Calculated properties

1. LaNiO3 in Imma, orthorhombic, +0.75% shear strain between [010] and [001]: AM05 mean density of states in a window of roughly ±0.2 eV centred on E_F 0.389 states/eV per atom
2. Sn7Sb in I-42m: LDA volume per atom 26.3 A^3/atom
3. Sr4PbSe5 in I4/m, tetragonal: r²SCAN density 5.164 g/cm3, mean nearest-neighbor separation 3.120 Å, lattice parameter a 9.901 Å, unit-cell edge length c 6.249 Å, average Se-site bond length (6 nearest neighbors) 3.129 Å
4. ordered PbS0.5Se0.25Te0.25 in I-4m2, tetragonal: GGA-PBEsol (remark: without LO-TO splitting) top zone-centre optical mode 189 cm⁻¹
5. Y2PdAg in P4/mmm: r²SCAN lattice parameter a 3.566 Å, unit-cell edge length c 7.113 Å, density 7.199 g/cm3, mean nearest-neighbor separation 3.064 Å
6. Mg2Pb2SnS5 in R3m, rhombohedral, +1.2% uniaxial strain along [0001]: r²SCAN elastic strain energy 0.845 meV atom⁻¹, uniaxial stress (+ tensile, − compressive) 1.001 GPa
7. MnV2O4 in Fd-3m: r²SCAN (remark: not the ground state) mean density of states in a window of roughly ±0.4 eV centred on E_F 0.569 states/eV per atom, spin polarization P close to the Fermi level 99.27 %, largest local magnetic moment (spin contribution) 4.154 Bohr magnetons [experimental value: ordered moment 4.2 μB (for Mn, roughly, at 5 K, by neutron diffraction, on a powder)]
8. MnRuNiAl in F-43m: HSE06 elastic constant C44 117.7 GPa, largest local magnetic moment (spin contribution) 3.986 Bohr magnetons, Voigt-Reuss-Hill Poisson ratio ν_VRH 0.255, polycrystalline longitudinal elastic wave velocity v_l 6.143 km s⁻¹, v_t (polycrystal) 3.523 km s⁻¹, elastic-constant Debye temperature T_D 495.9 K
9. InAl7As5Bi3 in R3m, rhombohedral, on the lattice of InAl7As5Sb3: GGA-PBEsol calculated band gap E_g 0.00 eV
10. Be4IrGa in F-43m: GGA-PBEsol G_H 138.9 GPa, VRH Young's modulus 335.0 GPa, elastic constant C11 395.8 GPa, elastic constant C12 87.08 GPa, elastic constant C44 129.4 GPa
11. La2InSn in P4/mmm, tetragonal: r²SCAN heat of formation -0.73 eV per atom
12. HfMoPt4 in Pmmm, orthorhombic: rev-vdW-DF2 (remark: doubtful: it includes the strain energy of another functional's geometry) heat of formation -0.69 eV per atom
13. Sc2AgGa in Fm-3m: GGA-PBEsol Fermi velocity averaged over the Fermi surface 2.627 10⁵ m/s
14. Sn2Pb2S2TeSe in Pm: LDA volume per atom 26.7 A^3/atom
15. B2 TiRu, +4.5% shear strain between [001] and [110]: PBEsol+DMFT calculated band gap E_g 0.00 eV [experimental value: unstrained TiRu (B2, Pm-3m): band gap 0 eV (a metal, no gap)]
16. A15 V3Pt in Pm-3n, cubic: SCAN volume per atom 13.5 A^3/atom [experimental value: volume 13.89 Å³/atom (diffraction)]
17. HfAgZn in P-6m2, hexagonal: LDA volume per atom 16.4 A^3/atom
18. KAuCl2 in R-3m, rhombohedral: PET-OMat-S (machine-learned potential) elastic constant C11 10.28 GPa, elastic constant C12 7.71 GPa, elastic constant C13 9.07 GPa, elastic constant C33 23.73 GPa, elastic constant C44 -0.91 GPa
19. InSn3C3N in Pm, monoclinic: HSE06 calculated E_g^dir 1.359 eV
20. Mg5ZnO6 in P-3m1, trigonal, +1.5% biaxial strain in the (0001) plane: HSE06+BSE binding energy E_b of the lowest-energy direct exciton 0.656 eV, 589 nm refractive index with excitonic contributions included 1.904
21. Zr2S in P-3m1, trigonal: r²SCAN+SOC mean density of states in a window of roughly ±0.2 eV centred on E_F 0.349 states/eV per atom, Fermi velocity averaged over the Fermi surface 3.782 10⁵ m/s
22. BaV2P2 in I4/mmm, tetragonal: r²SCAN+SOC volume per atom 19.7 A^3/atom
23. Cs2CaCd2Te4 in C2/m, monoclinic: r²SCAN electron band mass 0.42 m_e
24. PtNi5 in P4/mmm: LDA mean density of states in a window of roughly ±0.2 eV centred on E_F 1.765 states/eV per atom, spin polarization P close to the Fermi level -73.55 %, largest local magnetic moment (spin contribution) 0.650 Bohr magnetons
25. Sc6Al2O in Fm-3m: r²SCAN volume per atom 19.1 A^3/atom
26. MgZnSi in F-43m, cubic: PET-OMAD-S (machine-learned potential) (remark: without LO-TO splitting) top zone-centre optical mode 248 cm⁻¹
27. Ta2AgCu in P4mm, tetragonal: LAK mean density of states in a window of roughly ±0.2 eV centred on E_F 0.875 states/eV per atom, Fermi velocity averaged over the Fermi surface 3.905 10⁵ m/s
28. CsTaOI3Br in P1: SevenNet-l3i5+D3(BJ) (machine-learned potential) G_H 8.93 GPa, VRH Young's modulus 22.58 GPa, Voigt-Reuss-Hill Poisson ratio ν_VRH 0.264
29. Ca3Al2As4 in C2/c, -1.2% biaxial strain in the (010) plane: PET-MAD-S 1.6 (machine-learned potential) elastic strain energy 2.466 meV atom⁻¹, average of the two in-plane principal stresses (tension taken as positive) -1.403 GPa
30. Mg2YZn4 in I4/mmm: HSEsol+SOC mean density of states in a window of roughly ±0.2 eV centred on E_F 0.312 states/eV per atom
31. alpha-SnSe in Pnma, orthorhombic, -1.6% uniaxial strain along [100]: rVV10 calculated E_g^dir 0.849 eV [experimental value: unstrained SnSe (orthorhombic, Pnma): smallest direct gap 1.2 eV (300 K)]
32. W2IrNi in P4/mmm: revTPSS volume per atom 13.8 A^3/atom